Calculated properties

According to r²SCAN with HSE06 band edges, Ir on an amorphous HfSiO$_{4}$ substrate (remark: a learned potential made the glass; doubtful) has a Schottky barrier height for holes of 3.61 eV. At the HSE06 + SOC level, the junction between In$_{x}$Ga$_{1-x}$Sb (x = 0.25) and Al$_{0.75}$Ga$_{0.25}$As$_{0.0625}$Sb$_{0.9375}$ grown on GaSb(001) shows a ΔE$_{c}$ (Al$_{0.75}$Ga$_{0.25}$As$_{0.0625}$Sb$_{0.9375}$ relative to In$_{0.25}$Ga$_{0.75}$Sb) of 0.568 eV, a ΔE$_{v}$ (In$_{0.25}$Ga$_{0.75}$Sb relative to Al$_{0.75}$Ga$_{0.25}$As$_{0.0625}$Sb$_{0.9375}$) of 0.444 eV, a computed band gap E$_{g}$ of In$_{0.25}$Ga$_{0.75}$Sb of 0.400 eV and a computed band gap E$_{g}$ of Al$_{0.75}$Ga$_{0.25}$As$_{0.0625}$Sb$_{0.9375}$ of 1.41 eV. According to r²SCAN+rVV10 with HSE06 band edges, monoclinic ScTaO$_{4}$(11$\bar{1}$) contacted by tetragonal In(110) (remark: this method failed a lab check: a barrier's change between two metals on one substrate) has a Schottky barrier height for electrons of 1.39 eV and a Schottky barrier height for holes of 4.40 eV. According to r²SCAN+rVV10, cubic Mo(110) on orthorhombic SrZnO$_{2}$(100) (remark: this method failed a lab check: work of separation) has a work of separation W$_{sep}$ of 1.81 J m⁻². According to r²SCAN+rVV10 with HSE06 band edges, Fm-3m NaBr(110) on Pnma Nd2S3(101), fit 2 (remark: 4f levels left out) has a ΔE$_{v}$ (NaBr relative to Nd$_{2}$S$_{3}$) of -2.54 eV and a ΔE$_{c}$ (NaBr relative to Nd$_{2}$S$_{3}$) of 1.37 eV. According to r²SCAN+rVV10, hexagonal WC(10$\bar{1}$0) on cubic MgO(100) (remark: this method failed a lab check: work of separation) has a work of separation W$_{sep}$ of 1.21 J m⁻². At the r²SCAN+rVV10 level, trigonal Nd$_{2}$O$_{3}$(0001) on monoclinic PbTi$_{3}$O$_{7}$(001) shows a work of separation W$_{sep}$ of 1.86 J m⁻², a shortest nearest-neighbour distance across the interface of 1.79 angstrom and a dipole potential step across the interface of 0.0780 eV. At the r²SCAN+rVV10 level, tellurium trioxide (TeO$_{3}$) [Pnma] shows a computed E$_{gap}$ of 2.0 eV. Experimentally, TeO3 (VF3-type rhombohedral (phase I, beta-TeO3), R-3c) has a band gap of 3.25 eV (powder). At the r²SCAN+rVV10 with HSE06 band edges level, orthorhombic CaNb$_{2}$O$_{4}$(011) deposited on orthorhombic TlI(010) shows a ΔE$_{v}$ (CaNb$_{2}$O$_{4}$ relative to TlI) of 1.16 eV and a ΔE$_{c}$ (CaNb$_{2}$O$_{4}$ relative to TlI) of 1.01 eV. At the r²SCAN+rVV10 with HSE06 band edges level, hexagonal MgTe(10$\bar{1}$0) deposited on monoclinic Ba$_{2}$TiO$_{4}$(001) shows a ΔE$_{v}$ (MgTe relative to Ba$_{2}$TiO$_{4}$) of 2.34 eV and a ΔE$_{c}$ (MgTe relative to Ba$_{2}$TiO$_{4}$) of -0.309 eV. At the r²SCAN+rVV10 level, cubic HoTl(100) on cubic KF(100) shows a shortest nearest-neighbour distance across the interface of 2.26 angstrom and a dipole potential step across the interface of 3.90 eV. According to r²SCAN+rVV10, hexagonal TaB$_{2}$(10$\bar{1}$2) on monoclinic Lu$_{2}$Si$_{2}$O$_{7}$(110) (remark: this method failed a lab check: work of separation) has a work of separation W$_{sep}$ of 1.55 J m⁻². According to r²SCAN+rVV10, orthorhombic Zr$_{2}$Se(010) on trigonal MgI$_{2}$(0001) (remark: this method failed a lab check: work of separation) has a work of separation W$_{sep}$ of 0.358 J m⁻². At the r²SCAN+rVV10 with HSE06 band edges level, P4/nmm LaSF(001) on R-3m Cs2O(10-14) shows a ΔE$_{v}$ (LaSF relative to Cs$_{2}$O) of -1.96 eV and a ΔE$_{c}$ (LaSF relative to Cs$_{2}$O) of -1.88 eV. At the r²SCAN+rVV10 with HSE06 band edges level, Ti(0001) bonded to Hf-terminated SrHfO$_{3}$(101) shows a Schottky barrier height for electrons of 1.43 eV. At the r²SCAN+rVV10 level, Cmce Ga(001) on P63mc GaN(11-20) shows a shortest nearest-neighbour distance across the interface of 1.94 angstrom and a dipole potential step across the interface of -0.135 eV. At the r²SCAN+rVV10 with HSE06 band edges level, I41/amd YSi2(103) on R-3m KSmS2(10-14) (remark: this method failed a lab check: a barrier's change between two metals on one substrate; 4f levels left out) shows a Schottky barrier height for electrons of 0.798 eV and a Schottky barrier height for holes of 2.29 eV. According to r2SCAN meta-GGA, Y$_{3}$CuGeS$_{7}$ [P6$_{3}$] has a shear elastic modulus of 33 GPa and a Young's modulus of elasticity of 84 GPa. At the r2SCAN meta-GGA level, strontium nitride fluoride (Sr$_{2}$NF) [I4$_{1}$/amd] shows a mass per unit volume of 4.57 g cm⁻³, a formation energy ΔE$_{cp}$ relative to the most competing phases of 17 meV/atom and an energy of cohesion of 4.36 eV atom⁻¹. According to r²SCAN+rVV10 with HSE06 band edges, P63/mmc Nd(0001) on P63mc AlN(10-10) (remark: this method failed a lab check: a barrier's change between two metals on one substrate; 4f levels left out) has a Schottky barrier height for electrons of 2.41 eV and a Schottky barrier height for holes of 3.24 eV. According to r2SCAN meta-GGA, beta-MoB2 [R-3m] has a mass per unit volume of 7.14 g cm⁻³, a formation energy ΔE$_{cp}$ relative to the most competing phases of -51 meV/atom, an energy of cohesion of 6.45 eV atom⁻¹ and a DOS at the Fermi level of 0.30 per eV per atom. Experimentally, it has a density of 7.12 g/cm³ (rhomb). Experimentally, MoB2 (hexagonal, P6/mmm) has a cohesive energy of 6.55 eV per atom (atomization energy from thermochemical data at 298 K). At the r²SCAN+rVV10 level, cubic TiN(100) on cubic NaF(100) shows a shortest nearest-neighbour distance across the interface of 2.43 angstrom and a dipole potential step across the interface of 1.12 eV. At the r²SCAN+rVV10 level, cubic Cs(111) on tetragonal Mo$_{2}$N(100), coincidence cell 2 shows a work of separation W$_{sep}$ of 0.803 J m⁻², a shortest nearest-neighbour distance across the interface of 3.08 angstrom and a Φ(Cs) − Φ(Mo$_{2}$N) of -2.03 eV. At the r²SCAN+rVV10 level, cubic InAs(110) on rhombohedral RbTmO$_{2}$(10$\bar{1}$4) shows a work of separation W$_{sep}$ of 0.503 J m⁻², a shortest nearest-neighbour distance across the interface of 2.12 angstrom and a dipole potential step across the interface of 2.04 eV.